WNbS2Se2 (P3m1), +2.4% biaxial strain in the (0001) plane; PBE+D3(BJ); volume: 20 Å³/atom
ilmenite sodium metaniobate, uniaxial strain ε = +2% along [11-20]; DFT (PBE); volume: 13 Å³/atom; vs experiment: unstrained NaNbO3 (R-3): volume 12.83 Å³/atom (diffraction)
CSi7 (Pm), -3% uniaxial strain along [100]; GFN1-xTB (tight binding); volume: 19 Å³/atom
Pb₂CaBaO₆ (P4/mmm); DFT-LDA; volume: 15 Å³/atom